crystal & space group & case & method & remark & result & experiment \\
\hline
Al3YO6 & R3, No. 146 & on the lattice of InAl3O6 & PBEsol & - & average electron effective mass 0.44 m₀ & - \\
PbNbO3 & Pm-3m & - & PBEsol & - & formation energy -2.10 eV/atom & - \\
B2 TlMg & Pm-3m, No. 221 & +1.5% biaxial strain in the (001) plane & r2SCAN & doubtful & E(ε) − E(0) 2.255 meV atom⁻¹ & - \\
Li5SbO & F-43m & - & r2SCAN & - & hole conductivity effective mass (directional harmonic mean) 0.340 m₀ & - \\
CrMoTe6 & Fm-3m, No. 225 & - & PBE & - & total magnetic moment per atom 0.25 Bohr magnetons per atom & - \\
orthorhombic FeS2 & - & +1% biaxial strain in the (001) plane & PBE & doubtful & hole conductivity effective mass (directional harmonic mean) 0.874 m₀ & - \\
Ni3PtSi4 & Pm, No. 6 & +0.5% biaxial strain in the (001) plane & PBE & - & volume 13.1 Å³ per atom & - \\
WSeTe & - & sheet & r2SCAN+rVV10 & - & ionisation energy 4.98 eV & - \\
CdSiBi2 & I-42d & - & r2SCAN & - & volume 33.6 Å³ per atom & - \\
BiSeCl & Pnma & - & PBE & - & volume 34.8 Å³ per atom & - \\
BiInSe & P3m1, No. 156 & +0.8% biaxial strain in the (0001) plane & PBE+D3(BJ) & - & calculated bandgap energy 0.00 eV & - \\
SnNiCu2 & Pm, No. 6 & - & PBE & - & average DOS within approximately ±0.2 eV of the Fermi level 0.431 states/eV per atom & - \\
CoRu2Nb & P4/mmm, No. 123 & - & PBEsol & - & ρ × λ (directional average) 5.628 10⁻¹⁶ Ω m²; resistivity–mean free path product in the basal plane 5.506 10⁻¹⁶ Ω m²; product of resistivity and electron mean free path along the c direction 5.891 10⁻¹⁶ Ω m²; νH 0.296; longitudinal wave velocity of the polycrystalline aggregate 6.500 km/s; isotropic aggregate VS 3.496 km/s & - \\
VOBrI & - & freestanding sheet, on the lattice of NbOBrI & PBEsol & - & ionisation energy 5.34 eV & - \\
ScGaN2 & P3m1 & - & LDA & - & volume 12.5 Å³ per atom & - \\
P & Cmce, No. 64 & at 1 GPa & LDA & - & frequency of the lowest Γ-point optical mode (negative values denote imaginary frequencies) 69.97 cm-1 & - \\
Ni3PtFe4 & P4/mmm, No. 123 & - & PBEsol & - & lattice constant a 3.569 Å; cell parameter along the c axis 7.199 Å; density 10.77 g/cm³; ⟨dNN⟩ 2.493 Å & - \\
MgZn5O6 & Cm & - & MACE-MPA-0 (machine-learned potential) & without LO-TO splitting & highest Γ-point phonon frequency 544 cm-1 & - \\
BiLiGe2O6 & P4/mmm, No. 123 & at 9 GPa & PET-OMat-S (machine-learned potential) & - & volume 10.4 Å³ per atom & - \\
HfGeO4 & I-4m2, No. 119 & - & LDA & - & volume 12.0 Å³ per atom & HfGeO4 (I41/a): volume 10.34 Å³/atom (diffraction) \\
WCd2GeO6 & R3, No. 146 & - & PET-MAD-S 1.6 (machine-learned potential) & without LO-TO splitting & highest Γ-point phonon frequency 754 cm-1 & - \\
kyanite (Al2SiO5) & P-1 & +1.5% uniaxial strain along [001] & rigid-ion Morse (force field) & - & E(ε) − E(0) 1.644 meV atom⁻¹; applied uniaxial stress (σ > 0 for tension) 3.804 GPa & - \\
Ta5Ge3 & I4/mcm, No. 140 & +1.5% biaxial strain in the (001) plane & PBE & - & strain perpendicular to the (001) plane -1.283 % & - \\
CrLiKCl6 & F-43m, No. 216 & - & PBEsol & - & density 2.499 g/cm³; ⟨dNN⟩ 2.500 Å; lattice constant a 9.382 Å; average distance from the Cr site to its 6 nearest neighbors 2.266 Å & - \\
NbPtSe2Te2 & P2/m & - & LDA+SOC & - & calculated bandgap energy 0.00 eV & - \\
AlNiAgPt & Pmmm, No. 47 & - & AM05 & - & formation energy -0.41 eV/atom & - \\
Al4P3As & Cm, No. 8 & -3.6% uniaxial strain along [010] & revPBE & - & calculated direct band gap 1.458 eV & - \\
NbW3S8 & P-6m2 & +2% uniaxial strain along [0001] & r2SCAN & - & calculated bandgap energy 0.00 eV & - \\
CuSb4AlTe8 & C2/m, No. 12 & +1% uniaxial strain along [010] & rev-vdW-DF2 & - & maximum distance from Sb to its first-shell neighbors 3.313 Å; avg. transverse strain εT -0.327 % & - \\
NiPtIr2Si4 & Pm, No. 6 & - & PET-OMat-S (machine-learned potential) & - & arithmetic mean of the Voigt and Reuss shear moduli 82.63 GPa; VRH-averaged elastic modulus E 216.3 GPa & - \\
SnPbO2 & Cmc21 & +4.5% biaxial strain in the (001) plane & GW (G0W0@PBE) & - & calculated direct band gap 2.008 eV & - \\
CdIn4As4Te & R3m & - & MACE-MPA-0 (machine-learned potential) & without LO-TO splitting & highest Γ-point phonon frequency 212 cm-1 & - \\